Calculated properties

compound & symmetry & case & expt. & method & remark & result \\
\hline
TlVF6 & R-3 & on the lattice of TlCrF6 & - & GGA-PBEsol & - & mean distance to the nearest neighbour 1.902 Å; mean distance from the V site to its 6 nearest neighbours 1.777 Å \\
Rb$_{3}$SbF$_{6}$ & R3, #146 & - & - & HSE & - & calculated smallest direct gap 5.711 eV \\
Fe$_{3}$MnPtNi$_{7}$ & Pmmm, #47 & - & - & GGA-PBEsol & - & volume 11.2 Å³/atom \\
MnFe$_{2}$Al & F$\bar{4}$3m, #216 & - & - & PBEsol+DMFT & not the ground state & largest lasting moment of a d shell in the paramagnet 2.300 μB; largest instantaneous moment of a d shell 2.883 μB \\
CeGd$_{2}$In$_{3}$ & P4/mmm, #123 & - & - & LDA & - & magnetic moment 2.52 μB/atom \\
Tl2MnSiTe4 & I-42m & - & - & HSE & - & magnetic moment 0.00 μB/atom \\
ZnAs$_{2}$Te & R3m, #160 & - & - & r2SCAN+D3(BJ) & - & volume 24.7 Å³/atom \\
Na3Ba3Sb2Bi & P-62m & +1.2% shear strain between [11-20] and [0001] & - & MVS & - & hole mass (harmonic mean over directions) 0.346 m_e \\
NaCl-type CeS & - & - & volume 24.11 Å³/atom (diffraction) & HSE & - & volume 21.8 Å³/atom \\
L12 Ni$_{3}$Fe & - & +1.5% biaxial strain in the (111) plane & - & PBEsol+DMFT & - & calculated band gap 0.00 eV \\
Ru$_{6}$Zn$_{5}$P & Immm, #71 & - & - & HSE & - & density of states within about 0.4 eV of the Fermi level 0.744 states/eV per atom \\
In$_{7}$GaP$_{5}$Sb$_{3}$ & R3m, #160 & - & - & GGA-PBEsol & - & formation energy -0.13 eV/atom \\
TiTaFeCo & F-43m & -3% biaxial strain in the (001) plane & - & EAM (force field) & - & energy relative to the unstrained cell 3.393 meV/atom; mean in-plane stress, positive in tension -0.961 GPa \\
MnTa$_{2}$Se$_{4}$ & C2/m, #12 & - & - & PET-OMat-S (machine-learned potential) & - & shear modulus (Hill average) 38.30 GPa; Young's modulus (Hill average) 96.45 GPa; Poisson's ratio (Hill average) 0.259; longitudinal speed of sound in a polycrystal 3.693 km/s; transverse speed of sound in a polycrystal 2.106 km/s; elastic Debye temperature 256.2 K \\
Sn$_{2}$C$_{3}$ & Imma, #74 & - & - & rVV10 & without LO-TO splitting & highest zone-center phonon 1019 cm-1 \\
SOCl$_{2}$ & P2$_{1}$/c, #14 & at 2 GPa & - & rev-vdW-DF2 & - & volume 20.1 Å³/atom \\